Calculated properties

MnFeSi (P3m1) was studied in r2SCAN meta-GGA, where its energy of formation equals -0.21 eV/atom.
Sc4Pb2CN2 (P-3m1) was studied in r2SCAN meta-GGA, where its energy of formation equals -1.14 eV/atom.
As measured, HfTiO4 (orthorhombic alpha-PbO2 type, disordered, Pbcn) has a formation enthalpy of -2034 kJ/mol (powder, 298 K, oxide-melt solution calorimetry with tabulated oxide enthalpies). monoclinic hafnium titanate (HfTiO4) (P2/c, no. 13) was studied in r2SCAN meta-GGA, where its energy of formation equals -3.55 eV/atom.
Within HSE06 hybrid DFT, monoclinic CaMg5O6 (C2/m, no. 12) is found to have an energy of formation of -2.77 eV/atom.
Within r2SCANh, triclinic AgBi8Sc7(BO3)16 (P-1, no. 2) is found to have an energy of formation of -2.51 eV/atom.
Within r2SCAN meta-GGA, orthorhombic CaY2Sb3 (Immm, no. 71) is found to have an energy of formation of -1.23 eV/atom.
Experiment gives Li2Si2O5 (phase not stated) a formation enthalpy of -602.5 kcal/mol (298 K). monoclinic lithium disilicate (Li2Si2O5) (P2/c, no. 13) was studied in r2SCAN meta-GGA, where its energy of formation equals -2.83 eV/atom.
Within r2SCAN+U, orthorhombic Ni5SnO8 (Cmmm, no. 65) is found to have an energy of formation of -1.23 eV/atom.
Within r2SCAN meta-GGA, cubic PaCoSn (F-43m, no. 216) is found to have an energy of formation of -0.39 eV/atom.
ScMoGe (P4/nmm) was studied in r2SCAN meta-GGA, where its energy of formation equals -0.56 eV/atom.
hexagonal Th7Sb6F10 (P-6, no. 174) was studied in r2SCAN meta-GGA, where its energy of formation equals -2.83 eV/atom.
Within r2SCAN meta-GGA, rhombohedral CuThNS (R-3m, no. 166) is found to have an energy of formation of -1.49 eV/atom.
FeW17S36 (Amm2) was studied in r2SCAN+rVV10, where its energy of formation equals -0.85 eV/atom.
orthorhombic ScTi2O5 (Cmcm, no. 63) was studied in r2SCAN meta-GGA, where its energy of formation equals -3.45 eV/atom.
Within r2SCAN meta-GGA, KZr2O2N (P-3m1) is found to have an energy of formation of -2.46 eV/atom.
tetragonal Pb2CdZnBr8 (I-4, no. 82) was studied in r2SCAN+rVV10, where its energy of formation equals -1.01 eV/atom.
orthorhombic Ca4Cu3Ga (Amm2, no. 38) was studied in DFT (PBEsol), where its energy of formation equals -0.18 eV/atom.
monoclinic LuHfTaNbC4 (P2/m, no. 10) was studied in r2SCAN meta-GGA, where its energy of formation equals -0.80 eV/atom.
Within optB86b-vdW, tetragonal BaSnTeSe (P4/nmm, no. 129) is found to have an energy of formation of -1.18 eV/atom.
Within HSE06 hybrid DFT, monoclinic Zr2SnO5 (C2/c, no. 15) is found to have an energy of formation of -2.98 eV/atom.
Within r2SCAN+rVV10, orthorhombic Ga2AlN3 (Cmc21, no. 36) is found to have an energy of formation of -1.03 eV/atom.
orthorhombic Al2VO4 (Imma, no. 74) was studied in r2SCAN meta-GGA, where its energy of formation equals -2.95 eV/atom.
Within r2SCAN meta-GGA, Ba3AgCdS3F3 (Pmm2) is found to have an energy of formation of -2.52 eV/atom.
Within r2SCAN+U, LiBa8Cu3(AsO4)7(SO4) (P1) is found to have an energy of formation of -2.21 eV/atom.
Within r2SCAN meta-GGA, Ta10PdAu9N8 (Pmm2) is found to have an energy of formation of -0.77 eV/atom.
monoclinic Rh5Cd2SiB2 (P2/m, no. 10) (no spin) was studied in r2SCAN meta-GGA, where its energy of formation equals -0.40 eV/atom.
CeHf2N4 (Pnma) was studied in r2SCAN meta-GGA, where its energy of formation equals -1.78 eV/atom.
trigonal Co2Ge3 (P-3m1, no. 164) was studied in r2SCAN meta-GGA, where its energy of formation equals 0.06 eV/atom.
Within r2SCAN+rVV10, monoclinic LaGeSe3 (P21/c, no. 14) is found to have an energy of formation of -1.34 eV/atom.
Within r2SCAN meta-GGA, monoclinic MgBeAl2Si2N6 (P21, no. 4) is found to have an energy of formation of -1.41 eV/atom.
orthorhombic YZrGe2 (Amm2, no. 38) was studied in r2SCAN+rVV10, where its energy of formation equals -0.91 eV/atom.
cubic Ce2Ac2O7 (Fd-3m, no. 227) was studied in r2SCAN+rVV10, where its energy of formation equals -3.73 eV/atom.